First-principles data

We ran r²SCAN on Al₂Pb in P3̄m1 and found that its density of states within about 0.2 eV of the Fermi energy is 0.451 states/eV per atom and its mean Fermi speed is 12.63 10⁵ m/s.
When YAlO₃ (yttrium orthoaluminate) in R3̄ is calculated with PBEsol, the cell volume per atom is 11 A^3/atom. Experiment gives YAlO3 (P63/mmc) a volume of 12.34 Å³/atom (diffraction).
When YLuO3 in P3m1 (-2% biaxial strain in the (11-20) plane) is calculated with HSE06@PBE, the computed smallest valence-to-conduction band gap at the same k-point is 6.055 eV.
When WMoS4 in P-6m2 is calculated with rVV10, the crystallographic density Dx is 6.085 g/cm3, the average nearest-neighbor distance ⟨dNN⟩ is 2.440 Å, the unit-cell parameter a is 3.216 Å, the unit-cell parameter c is 12.43 Å and the average nearest-neighbor distance at the 3-coordinate S site is 2.440 Å.
When Ga4TeSeS2 in P3m1 is calculated with MACE-MPA-0+D3(BJ) (machine-learned potential), the elastic stiffness coefficient c44 is 10.25 GPa.
We ran HSE06 on vacancy-ordered double perovskite rubidium hexachlorostannate (under uniaxial strain of +1.5% in the [110] direction) and found that its computed VBM–CBM gap is 3.8 eV. In experiments on unstrained Rb2SnCl6 (Fm-3m), the optical gap is 4.42 eV (powder, diffuse reflectance).
When ordered Ba₀.₅Sr₀.₅HfO₃ in P4/mmm is calculated with RPBE (remark: doubtful: it includes the strain energy of another functional's geometry), the ΔHf is -3.1 eV atom⁻¹.
When ordered PbSe₀.₅Te₀.₅ in R3̄m (constrained to the Sn₂SeTe lattice) is calculated with PBEsol, the computed smallest valence-to-conduction band gap at the same k-point is 0.183 eV. Experimentally, unstrained PbSe0.5Te0.5 (alloy, Fm-3m) has a band gap of 0.3 eV (300 K, optical gap).
When ZrMoN₂ in P6̄m2 (biaxially strained by +1% in the (101̄0) plane) is calculated with r2SCAN+rVV10 (remark: doubtful), the mean Fermi speed is 2.468 10⁵ m/s.
We ran rev-vdW-DF2 on Ga2Se2Te in R3m and found that its crystallographic density Dx is 5.941 g/cm3, its average nearest-neighbor distance ⟨dNN⟩ is 2.644 Å, its unit-cell parameter a is 3.783 Å, its unit-cell parameter c is 28.76 Å and its average nearest-neighbor distance at the 6-coordinate Ga site is 2.711 Å.
We ran r²SCAN on ThGeO4 in I41/amd (-1% uniaxial strain along [100]) and found that its computed smallest valence-to-conduction band gap at the same k-point is 4.838 eV.
We ran PBEsol on orthorhombic lanthanum tantalate (strained +4.5% in shear between [100] and [010]) (remark: doubtful: two programs disagree under PBEsol) and found that its harmonic average of the effective mass of holes over crystal directions is 2.792 m₀.